Simulation summary

At the HSE06 hybrid DFT level, Pb4Al6O13 (I-43m, #217) shows a calculated least direct gap of 3.72 eV.
According to r2SCAN meta-GGA, Li6MgTe4 (P-4m2) has a calculated least direct gap of 2.85 eV.
According to r2SCAN meta-GGA, AlGeSbO6 (P4_2nm, #102) has a calculated least direct gap of 2.77 eV.
According to HSE06 hybrid DFT, Na2TeO2F4 (P4_2/mnm, #136) has a calculated least direct gap of 5.09 eV and a calculated band gap with spin-orbit coupling of 4.71 eV.
At the HSE06 hybrid DFT level, Bi2CuO4 (P4/ncc) shows a calculated least direct gap of 3.26 eV.
At the HSE06 hybrid DFT level, UO2Cl2 (Pnma, #62) shows a calculated least direct gap of 3.45 eV and a calculated band gap with spin-orbit coupling of 3.11 eV.
At the HSE06 hybrid DFT level, CaSb2O4 (P4_2/mbc, #135) shows a calculated least direct gap of 3.60 eV, a calculated band gap with spin-orbit coupling of 3.58 eV, a density of 4.34 g/cm³ and an energy above competing phases of 47 meV/atom.
According to HSE06 hybrid DFT, La3Ag3Sb4 (I-43d) has a calculated least direct gap of 0.93 eV and a calculated band gap with spin-orbit coupling of 0.68 eV.
At the HSE06 hybrid DFT level, Al8Sb3As5 (P-42m, #111) shows a calculated least direct gap of 1.36 eV.
According to r2SCAN+rVV10, Na3As (Cmcm, #63) has a calculated least direct gap of 0.18 eV.
According to HSE06 hybrid DFT, Be2SnGeAs4 (P222_1, #17) has a calculated least direct gap of 1.24 eV and a calculated band gap with spin-orbit coupling of 1.12 eV.
At the HSE06 hybrid DFT level, ScAl3N4 (Cm) shows a calculated least direct gap of 5.09 eV.
According to HSE06 hybrid DFT, NaCl-type SrO has a calculated least direct gap of 4.89 eV and a calculated band gap with spin-orbit coupling of 4.77 eV. Measurements on it find a smallest direct gap of 5.79 eV (NaCl structure, 2 K, at X) and a band gap of 6.1 eV (rocksalt, powder, O K-edge XES and XAS).
At the HSE06 hybrid DFT level, LiSr2AgTe2F2 (P-4m2, #115) shows a calculated least direct gap of 2.80 eV, a calculated band gap with spin-orbit coupling of 2.56 eV, a density of 5.37 g/cm³ and an energy above competing phases of 18 meV/atom.
At the HSE06 hybrid DFT level, GeSi2O6 (C2/c, #15) shows a calculated least direct gap of 5.85 eV.
At the HSE06 hybrid DFT level, Li4WO5 (C2/c, #15) shows a calculated least direct gap of 5.27 eV. Experimentally, Li4WO5 (P-1) has an optical gap of 4.12 eV (powder, absorption onset in UV-Vis diffuse reflectance).
According to HSE06 hybrid DFT, Pb2HfO6 (Pbcn, #60) has a calculated least direct gap of 2.14 eV.
At the r2SCAN+rVV10 level, Ba2ThAs2Se (P-3m1, #164) shows a calculated least direct gap of 1.14 eV.
At the r2SCAN meta-GGA level, CdIn2GeN4 (Pmn21) shows a calculated least direct gap of 0.67 eV.
At the HSE06 hybrid DFT level, LiPrSiO4 (I-4, #82) (remark: 4f levels left out) shows a calculated least direct gap of 6.58 eV.
According to HSE06 hybrid DFT, YSiBO5 (P2_1/c, #14) has a calculated least direct gap of 7.40 eV.
According to HSE06 hybrid DFT, RbCr3O5 (C2/m, #12) has a calculated least direct gap of 4.20 eV.
According to HSE06 hybrid DFT, InRe3N6 (P6_322, #182) has a calculated least direct gap of 1.12 eV and a calculated band gap with spin-orbit coupling of 1.08 eV.
At the HSE06 hybrid DFT level, MgZn2O3 (Immm, #71) shows a calculated least direct gap of 4.30 eV. Experimentally, MgZn2O3 (alloy, P63mc) has a band gap of 3.99 eV (film, optical transmission).
According to HSE06 hybrid DFT, orthorhombic Cu4SnS4 has a calculated least direct gap of 0.58 eV. Measurements on Cu4SnS4 (Pnma) find a band gap of 0.92 eV.
At the HSE06 hybrid DFT level, monoclinic LaTaO4 (P2_1/c, #14) shows a calculated least direct gap of 5.18 eV and a calculated band gap with spin-orbit coupling of 5.02 eV.
At the HSE06 hybrid DFT level, RuAsP (Pmn2_1, #31) shows a calculated least direct gap of 1.68 eV and a calculated band gap with spin-orbit coupling of 0.99 eV. In experiments on RuAsP (phase not stated), the optical gap is 0.8 eV (298 K, approximate, sintered powder, diffuse reflectance).
According to HSE06 hybrid DFT, Ag2BiIClF3 (P-1) has a calculated least direct gap of 2.97 eV, a calculated band gap with spin-orbit coupling of 2.84 eV, a density of 5.13 g/cm³ and an energy above competing phases of 35 meV/atom.
At the HSE06 hybrid DFT level, M-type ErTaO4 (remark: 4f levels left out) shows a calculated least direct gap of 5.91 eV.
According to HSE06 hybrid DFT, MgGa2Te4 (Pc) has a calculated least direct gap of 2.33 eV and a calculated band gap with spin-orbit coupling of 1.85 eV.
At the HSE06 hybrid DFT level, Y3AlO6 (P2_1/c, #14) shows a calculated least direct gap of 6.53 eV.
At the r2SCAN+rVV10 level, Be3WN4 (Pmn2_1, #31) shows a calculated least direct gap of 3.65 eV.